DFT results

Compound & Symmetry & System & Functional & Remark & Electron band mass [m_0] & measured \\
\hline
Mo2S3Te & - & sheet & WC & - & 0.49 & - \\
Sn$_{2}$BiSb$_{3}$Te$_{8}$ & Pm, no. 6 & isolated sheet, 1-layer & rev-vdW-DF2 & - & 0.10 & - \\
Sb$_{2}$O$_{2}$BrI & P4mm, no. 99 & isolated sheet, 2 monolayers & DFT (LDA) & - & 0.23 & - \\
InGaSe$_{2}$ & P-3m1, no. 164 & - & PBE+D3(BJ) & - & 0.08 & - \\
Ge$_{2}$SSe & P2$_{1}$/m, no. 11 & isolated sheet, 3 monolayers & rev-vdW-DF2 & doubtful & 2.09 & - \\
Mg$_{8}$TeS$_{3}$Se$_{4}$ & R-3m, no. 166 & - & DFT-PBEsol & - & 0.29 & - \\
Cd$_{2}$Mg$_{3}$Zn$_{5}$Te$_{10}$ & Pm, no. 6 & - & DFT-PBEsol & - & 0.10 & - \\
Cd4STeSe2 & Pm & - & DFT (LDA) & - & 0.05 & - \\
In$_{2}$AlGaS$_{6}$ & P1, no. 1 & - & DFT-r2SCAN & - & 0.30 & - \\
Al$_{2}$AsSb & R3m, no. 160 & - & DFT-PBE & - & 0.09 & - \\
3R-molybdenum diselenide & - & - & optB88-vdW & doubtful & 0.66 & MoSe2 (1H monolayer, P63/mmc): electron mass = 0.8 m_e (monolayer, temperature dependence of Shubnikov-de Haas oscillation amplitude) \\
YInAlGaO$_{6}$ & R3, no. 146 & - & DFT-r2SCAN & - & 0.36 & - \\
Ga4AlP2As3 & R3m & - & DFT-PBEsol & - & 0.09 & - \\
antimony(III) sulfide & P-3m1, no. 164 & isolated sheet, 2 monolayers & revPBE & - & 0.16 & - \\
In$_{4}$Al$_{3}$GaP$_{8}$ & P3m1, no. 156 & - & RPBE & - & 0.20 & - \\
Ba2SeS3 & P1 & - & MS2 & doubtful & 0.32 & - \\